tetragonal CaCu2O4 (I4_1/a)
functional: DFT-r2SCAN
clamped-ion permittivity ε∞ computed with the r2SCAN functional: 8.08

hexagonal LuInO3 (P6_3cm)
functional: derived from HSE06, and from the study of doping limits (r2SCAN, against HSE06's band edges)
separation of the n-type and p-type Fermi-level pinning energies: 3.44 eV

triclinic Cu13Ge2 (P-1)
functional: DFT-PBEsol
rigidity modulus: 47 GPa
E: 127 GPa

AlTaO4 (P2/c)
functional: r2SCAN+rVV10
atomic volume: 10.0 Å³/atom
measured: AlTaO4 (C2/m): volume 11.73 Å³/atom (diffraction)

monoclinic CuP2 (11-2) (P2_1/c)
functional: r2SCAN+rVV10
surface energy γ: 0.95 J/m^2

trigonal MgGa2H8 (P-3m1)
functional: r2SCAN+rVV10
atomic volume: 12.0 Å³/atom

tetragonal ordered Mg0.25Hg0.25Zn0.5Se (I-4)
functional: r2SCAN+rVV10
formation energy from the elements: -0.82 eV atom⁻¹

hexagonal WCo (21-30) (P6_3/mmc), NM calculation
functional: DFT-PBEsol
work function: 4.61 eV

monoclinic LiCuSnO4 (C2/m)
functional: DFT-r2SCAN
mass of O2 liberated in step 1 per unit mass of starting material: 3.2 %

orthorhombic Ga2V3O8 (Cmce)
functional: DFT-r2SCAN
compression modulus: 174 GPa

Ag2ZnIn2S5 (I-42d)
functional: DFT-r2SCAN
clamped-ion permittivity ε∞ computed with the r2SCAN functional: 6.40

MnAl2Ge (Cmcm)
functional: DFT-r2SCAN
formation energy from the elements: -0.09 eV atom⁻¹

hexagonal TmMgAu (11-21) (P-62m)
functional: RPBE
adsorption energy of atomic hydrogen at the GGA-RPBE level: -0.74 eV

orthorhombic Ca5Rh14B10 (011) (Fmmm)
functional: DFT-r2SCAN
surface energy γ: 1.97 J/m^2

hexagonal CaCoOTe (P6_3mc)
functional: r2SCAN+U
atomic volume: 21.1 Å³/atom

tetragonal GaZr8Ge7O32 (I-4)
functional: DFT-HSE06
density ρ: 6.03 g/cc
energy above the lowest-energy combination of other phases: 45 meV atom⁻¹

CdCo2O4 spinel
functional: r2SCAN+rVV10
net spin moment: 0.00 μB per atom

tetragonal Fe2WO6 (P4_2/mnm)
functional: r2SCAN+U
compression modulus: 213 GPa

yellow-phase CsSnI3 (011) (Pnma)
functional: r2SCAN+rVV10
surface energy γ: 0.23 J/m^2

orthorhombic Ru2Ir (Cmcm)
functional: DFT-r2SCAN
remark: 49% if the elements aren't told apart
relative area of the most exposed facet family in the Wulff construction: 36 %

tetragonal BiIn2Te4 (I4/m)
functional: r2SCAN+rVV10
formation energy from the elements: -0.30 eV atom⁻¹

orthorhombic MnSb2S4 (Pnma)
functional: r2SCAN+rVV10
formation energy from the elements: -0.54 eV atom⁻¹

cubic ZrGa (Fm-3m)
functional: DFT-r2SCAN
formation energy from the elements: -0.37 eV atom⁻¹

orthorhombic BaLa2Ru (Pmmn)
functional: DFT-r2SCAN
formation energy from the elements: -0.20 eV atom⁻¹

cubic ordered In0.75Ga0.25Bi (P-43m)
functional: r2SCAN+rVV10
compression modulus: 40 GPa

Sc3AgN (Imma), elements: metals
functional: DFT-r2SCAN
energy cost of the most favourable interchange of two atoms of different species: 3.95 eV

monoclinic AgBiTe (C2/m)
functional: r2SCAN+rVV10
specific surface energy of the easiest face in its most favourable termination: 0.19 J/m^2
WF of the most easily formed facet in its most stable termination: 4.33 eV

orthorhombic BaZrTe3 (Pnma)
functional: r2SCAN+rVV10
formation energy from the elements: -1.48 eV atom⁻¹

rhombohedral Sc2Fe3Ir (R-3m)
functional: r2SCAN, Reuss's bound at 300 K
r2SCAN Reuss-averaged bulk modulus at 300 K: 139.1 GPa

hexagonal TaReSi (P-62m)
functional: DFT-r2SCAN
rigidity modulus: 127 GPa
E: 330 GPa

trigonal HfZrN (P3m1)
functional: DFT-r2SCAN
atomic volume: 15.9 Å³/atom

GdHf2N3 (P-3m1), (10-11) surface
functional: DFT-r2SCAN
work function: 2.61 eV